First-principles data

HSE06 predicts that Fe6Al2N [P4/mmm] has a highest spin magnetic moment among all atomic sites of 2.798 Bohr magnetons. Experiment gives Pu2O3 (P-3m1) an ordered moment of 0.85 μB (β, hexagonal La2O3 type, for Pu). HSE06 predicts that Pu2O3 [P-3m1] has a highest spin magnetic moment among all atomic sites of 4.241 Bohr magnetons. MS-B86bl predicts that HfVS4 [I-4] (spins ferromagnetic) has a highest spin magnetic moment among all atomic sites of 0.994 Bohr magnetons. HSE06 predicts that SrMoF6 [C2/m] has a highest spin magnetic moment among all atomic sites of 1.733 Bohr magnetons. In experiments on unstrained MnKF3 (Pnma), the ordered moment is 4.8 μB (for Mn, 10 K, neutron powder diffraction). HSE06 gives MnKF3 [I4/mcm] (+1.5% uniaxial strain along [001]) (remark: not the ground state) a highest spin magnetic moment among all atomic sites of 4.652 Bohr magnetons. GGA-PBEsol predicts that Sc2TiVO6 [R3] (remark: not the ground state) has a highest spin magnetic moment among all atomic sites of 1.825 Bohr magnetons. LDA gives MnMg2IBr5 [Cm] (spins ferromagnetic) a highest spin magnetic moment among all atomic sites of 4.249 Bohr magnetons. GGA-PBEsol gives Cr2AgS4 [Fd-3m] (spins tetrahedral) a highest spin magnetic moment among all atomic sites of 2.522 Bohr magnetons and an energy relative to the ferromagnetically initialized state of 107.5 meV per Cr atom. GGA-PBEsol gives MnNaAsO4 [I-4] (spins 120° spiral) a highest spin magnetic moment among all atomic sites of 4.319 Bohr magnetons and a ΔE vs. the calculation with initially parallel spins of -7.477 meV per Mn atom. HSE12 gives Fe6UGe6 [P6/mmm] a highest spin magnetic moment among all atomic sites of 2.856 Bohr magnetons. HSE06 gives TaMoTiO6 [P-31c] (+3% uniaxial strain along [11-20], other dimensions held) a highest spin magnetic moment among all atomic sites of 2.535 Bohr magnetons. AK13 gives SnCr2NiO6 [R3] (+1.5% biaxial strain in the (11-20) plane) a highest spin magnetic moment among all atomic sites of 3.002 Bohr magnetons. HSE12 gives Fe4BaO7 [P63/m] (+1.5% uniaxial strain along [1-100]) (remark: not the ground state) a highest spin magnetic moment among all atomic sites of 4.253 Bohr magnetons. As measured, Cu4O3 (I41/amd) has an ordered moment of 0.46 μB (for Cu, on Cu²⁺, the only magnetic site, by neutron diffraction, on a natural single crystal). HISS predicts that paramelaconite (Cu4O3) (-1.6% biaxial strain in the (110) plane) has a highest spin magnetic moment among all atomic sites of 0.753 Bohr magnetons. HISS gives VSe [P63/mmc] (+2.4% biaxial strain in the (10-10) plane) (remark: not the ground state) a highest spin magnetic moment among all atomic sites of 2.759 Bohr magnetons. r²SCAN predicts that Na3Mn2BiO6 [C2/m] has a highest spin magnetic moment among all atomic sites of 3.665 Bohr magnetons. HSEsol predicts that LuVPO [Pmma] (+2% biaxial strain in the (100) plane) has a highest spin magnetic moment among all atomic sites of 2.125 Bohr magnetons, an E_strain of 10.69 meV atom⁻¹ and a mean biaxial stress (tension positive) of 4.934 GPa. r²SCAN predicts that Ba6Ni5O15 [R32] (+2% biaxial strain in the (10-10) plane) has a highest spin magnetic moment among all atomic sites of 1.619 Bohr magnetons and a mean biaxial stress (tension positive) of 4.129 GPa. HSE06 predicts that CrCu2Br6 [R3] has a highest spin magnetic moment among all atomic sites of 3.065 Bohr magnetons. M06-SX gives InCrTe4 [P2/m] (-1.5% uniaxial strain along [010]) a highest spin magnetic moment among all atomic sites of 3.348 Bohr magnetons. LDA+U predicts that MoNiF6 [R-3] (+1.2% uniaxial strain along [0001]) has a highest spin magnetic moment among all atomic sites of 1.696 Bohr magnetons. HSE06 predicts that MgVO3 [Cmcm] (-2% biaxial strain in the (010) plane) has a highest spin magnetic moment among all atomic sites of 0.716 Bohr magnetons and a median photon energy of the optical transitions of 9.953 eV. PBEsol+SOC gives PuKCO5 [P63/mmc] a highest spin magnetic moment among all atomic sites of 2.975 Bohr magnetons and a maximum magnitude of the site-projected orbital moment of 2.164 Bohr magnetons. rVV10 predicts that SnCuO2 [C2/m] (-1.5% biaxial strain in the (010) plane) has a highest spin magnetic moment among all atomic sites of 0.518 Bohr magnetons, an E_strain of 2.367 meV atom⁻¹ and a mean biaxial stress (tension positive) of -1.475 GPa.